## diamond cubic Si (space group Fd-3m), (111) surface, 15.7 Å film, hydrogen-capped
HSE06@PBE results
calculated bandgap: 1.50 eV
experiment: bulk Si (cubic, Fd-3m): band gap = 1.11 eV

## Sn2SiGeSe6S2, sheet
PBEsol+D3(BJ) results
valence band maximum below the vacuum level: 5.82 eV

## InPtLa (space group P6̄2m, #189)
r2SCAN meta-GGA results
average DOS within approximately ±0.2 eV of the Fermi level: 0.741 states/eV per atom

## AlZn₂Mn₃(1 1 0) surface (space group P4/mmm, #123), film thickness 5.8 Å
AM05 results
net magnetization: 1.56 μ_B/atom

## As₂Se₃ (space group C2/m, #12), sheet, 1-layer
rev-vdW-DF2 results
valence band maximum below the vacuum level: 5.26 eV

## SnSiO₄ (space group C222₁, #20), P_O center (site 1 of 2), 1/16 substitution
r2SCAN meta-GGA results
remark: doubtful: it includes the strain energy of another functional's geometry
substitutional energy: 4.74 eV

## SnGeSi(112̄0) surface (space group P3m1, #156), slab thickness 4.2 Å, H-passivated
vdW-DF-cx results
valence band maximum below the vacuum level: 4.92 eV

## PtNiSi2 (space group Pmc21), (010) surface, 11.6 Å film
PET-OMat-S (machine-learned potential) results
surface energy: 1.83 J m⁻²

## InSe (space group Pnnm), (010) surface, 5.6 Å film
SCAN results
workfunction: 4.94 eV
experiment: InSe (R3m): work function = 4.5 eV ((001) face, XPS secondary-electron cutoff)

## Al₂MgO₄ spinel (space group Fd3̄m, #227)
MACE-MPA-0 (machine-learned potential) results
heat of formation: -3.13 eV/atom
experiment: formation enthalpy = -2299.3 kJ/mol, or -3.4044 eV/atom (spinel, 298 K)

## CdZnSe2 (space group P3m1), (11-20) surface, 8.3 Å film
HSE06@PBE results
conduction band minimum below the vacuum level: 3.78 eV

## SrCa5Nb2O8 (space group I4/mmm)
r2SCAN meta-GGA results
mean atomic volume: 13.1 Å3/atom

## AlNaSi (space group P4/nmm, #129), Ge_Al center, 1/8 substitution
r2SCAN meta-GGA results
average DOS within approximately ±0.4 eV of the Fermi level: 0.121 states/eV per atom

## Zn₂Mg₃O₅(1 1 0) surface (space group I4/mmm, #139), film thickness 6.4 Å
DFT (PBEsol) results
conduction band minimum below the vacuum level: 2.81 eV

## CuPt-ordered GaInAs₂, In_Ga (q = 0) center, 28-atom simulation cell
r2SCAN meta-GGA results
calculated ε(lowest unoccupied) − ε(highest occupied): 0.191 eV
calculated widest band gap in the vicinity of the Fermi level: 0.217 eV
experiment: Ga0.5In0.5As (alloy, F-43m): band gap = 0.72 eV (polycrystal, 300 K, direct, n = 5e16 to 2.5e18 cm-3, photoconductivity)

## TiZrN (space group Pmn2₁, #31), V_Zr (q = 0) center, 24-atom simulation cell, with respect to the elemental phases
PET-OMat-S (machine-learned potential) results
formation enthalpy: 3.32 eV

## SnSi₃Ge₄ (space group R3m, #160), V_Ge (q = 0) center (site 1 of 4), 32-atom simulation cell
DFT (PBE) results
average DOS within approximately ±0.4 eV of the Fermi level: 0.176 states/eV per atom

## TaMnAl10 (space group P312), neutral Al vacancy (site 2 of 5), 36-atom cell, from the pure elements
DFT (PBEsol) results
formation enthalpy: 1.49 eV

## Pt₄SSe₇ (space group Pm, #6), sheet, 1-layer
r2SCAN meta-GGA results
remark: doubtful
conduction band minimum below the vacuum level: 4.33 eV

## Al4P2AsSb (space group R3m), Te substituting for Sb, 1 in 4
LAK results
remark: doubtful: it includes the strain energy of another functional's geometry
substitutional energy: 0.55 eV

## CdZnO2 (space group P3m1), (11-20) surface, 8.4 Å film
DFT (PBEsol) results
surface energy: 0.74 J m⁻²

## Cd5S2Se2Te (space group I-4m2), (100) surface, 8.6 Å film
r2SCAN+rVV10 results
conduction band minimum below the vacuum level: 4.17 eV

## MnFe3 (space group C2/m), (010) surface, 6.0 Å film
MEAM (force field) results
surface energy: 2.12 J m⁻²

## VOBr (space group Pmmn, #59), sheet, 2 layers thick
DFT-LDA results
net magnetization: 0.67 μ_B/atom